compound & space group & case & expt. & method & remark & result \\
\hline
rock-salt NaF & Fm-3m & - & highest zone-centre phonon = 250.5 cm⁻¹ & PBE & without LO-TO splitting & top optical phonon 228 cm⁻¹ \\
CdO & Fm-3m & +2.4% uniaxial strain along [111] & - & r²SCAN & - & energy relative to the unstrained cell 3.353 meV/atom; uniaxial stress, positive in tension 3.512 GPa \\
B2 YAg & - & - & - & r²SCAN & - & density of states within about 0.2 eV of the Fermi level 0.588 states/eV per atom; mean Fermi velocity 6.144 10⁵ m/s \\
TaCo2Al & P4/mmm & - & - & PBEsol & - & volume 12.5 Å³ per atom \\